{"formula": "Ag3RuF7", "sg": "Cm, #8", "xc": "SevenNet-l3i5 (machine-learned potential)", "volume [Å³ per atom]": 15.6}
{"formula": "NiCo4Ge2", "sg": "R-3m, #166", "xc": "DFT (PBEsol)", "volume [Å³ per atom]": 11.7}
{"formula": "V8Re", "sg": "I4/mmm, #139", "xc": "r2SCAN meta-GGA", "volume [Å³ per atom]": 13.4}
{"formula": "BAl3As2P2", "sg": "Pm, #6", "xc": "LAK", "volume [Å³ per atom]": 19.6}
{"formula": "Ag5Cu3", "sg": "P2/m, #10", "xc": "HSE06 hybrid DFT", "volume [Å³ per atom]": 15.6}
{"formula": "Ti4Ni4GeSi3", "sg": "Pm", "xc": "DFT (PBEsol)", "volume [Å³ per atom]": 13.0}
{"formula": "TaRhCoPt", "sg": "Pmmm", "case": "+1% uniaxial strain along [001]", "xc": "DFT (PBEsol)", "volume [Å³ per atom]": 13.8}
{"formula": "PdZn", "sg": "Pmmn", "observed": "PdZn (P4/mmm): volume 14.06 Å³/atom (diffraction)", "xc": "SevenNet-l3i5 (machine-learned potential)", "volume [Å³ per atom]": 15.0}
{"formula": "CrMnPt6", "sg": "P4/mmm, #123", "case": "biaxially strained by +2% in the (110) plane", "xc": "DFT (PBEsol)", "volume [Å³ per atom]": 14.8}
{"formula": "Sr3Hf2Se7", "sg": "I4/mmm", "xc": "DFT (PBEsol)", "volume [Å³ per atom]": 27.8}
{"formula": "Sr2Mn4Si3Ge", "sg": "Amm2, #38", "case": "at 8 GPa", "xc": "DFT (PBEsol)", "volume [Å³ per atom]": 15.9}
{"formula": "V2Pb", "sg": "I4/mmm", "xc": "DFT (PBEsol)", "volume [Å³ per atom]": 16.2}